At the PBE level, cubic ZrCoNiAl in F4̄3m shows a maximum local magnetic moment of 0.80 μB, a Js of 0.00 T, a magnitude of the spin polarization at the Fermi level of 0.0 % and a FM stabilisation energy against the most favourable competing order of -10 meV per magnetic atom.

At the r2SCAN level, rhombohedral SrNi₂F₆ in R32 shows a ΔEf of -2.86 eV atom⁻¹.

At the r2SCAN level, triclinic Fe₄(OH)₃Br₅ in P1 (remark: the magnetic order is undecided) shows a magnetic moment per atom of 0.53 μ_B/atom.

At the PBE level, monoclinic Al₂Si₄O₁₁ in C2/m shows a ΔEf of -2.82 eV atom⁻¹.

At the r2SCAN+U+rVV10 level, tetragonal Cs₂KCrF₅ in I4/mmm shows an atomic volume of 19.7 Å3/atom.

At the r2SCAN level, rhombohedral ordered Hf₀.₅Ti₀.₅N in R3̄m shows a magnetic moment per atom of 0.00 μ_B/atom.

According to r2SCAN, orthorhombic Zr₂Fe₃Si₄ in Cmce (ISPIN = 1) has a ΔEf of -0.49 eV atom⁻¹.

According to HSE06, KSrSb in P63/mmc has a calculated bandgap of 1.07 eV.

In experiments on SrCoO3 (Pm-3m), the volume is 11.23 Å³/atom (diffraction). At the r2SCAN level, SrCoO3 in P4/mbm shows an atomic volume of 11.3 Å3/atom.

At the r2SCAN+U level, monoclinic Rb₂Co₂O₅ in C2/m shows a calculated density of 3.86 g/cm³.

Experimentally, Rb2MnF4 (I4/mmm) has a density of 3.95 g/cm³ (K2NiF4 type, 293 K, pycnometry). According to r2SCAN+U, layered perovskite Rb₂MnF₄ has a calculated density of 4.03 g/cm³ and a formation energy ΔEcp relative to the most competing phases of -4 meV/atom.

At the derived from the RPA on formation and cohesion (on PBEsol's orbitals) level, Cu2SeS3 in Pm shows a formation energy per sulfur atom in the random phase approximation of -0.28 eV.

According to r2SCAN, trigonal CoBe₅ in P3̄m1 has an atomic volume of 8.2 Å3/atom.

According to r2SCAN+U, monoclinic Li₄Ti₂V₃O₉ in C2/m has an atomic volume of 9.0 Å3/atom.

According to r2SCAN, tetragonal Mn₂Fe₂Al in I4/mmm has a calculated density of 6.37 g/cm³, a formation energy ΔEcp relative to the most competing phases of 93 meV/atom, a cohesive energy per atom of 3.93 eV atom⁻¹ and a D(EF) of 0.78 per eV per atom.

At the PBE level, rhombohedral CoCrO₃ in R32 shows a magnetic moment per atom of 0.00 μ_B/atom.